Calculations on scandium oxybromide [Pmmn] with r2SCAN+rVV10 yield a formation energy of -3.1 eV/atom.

Calculations on Nb4CoGe (niobium cobalt germanide) [I422] with DFT-r2SCAN yield a formation energy of -0.3 eV/atom.

Calculations on LiCdSb (lithium cadmium antimonide) [F-43m] with DFT-r2SCAN yield a formation energy of -0.5 eV/atom.

With r2SCAN+rVV10, we obtain for SrLaI4 (strontium lanthanum iodide) [C2/c] a formation energy of -1.8 eV/atom.

With r2SCAN+rVV10, we obtain for Tl3CS3Cl [R3m] a formation energy of -0.4 eV/atom.

Calculations on Fe2BeSi (iron beryllium silicide) [I4/mmm] with DFT-r2SCAN yield a formation energy of -0.2 eV/atom.

Calculations on Y5Ge3 (yttrium germanide) [P6_3/mcm] with DFT-PBEsol yield a formation energy of -0.9 eV/atom. Measurements on Y5Ge3 (P63/mcm) find a formation enthalpy of -719 kJ/mol (give or take 0.052, at 298 K).

With DFT-r2SCAN, we obtain for Sc2Ti2ON3 [R-3m] a formation energy of -2.3 eV/atom.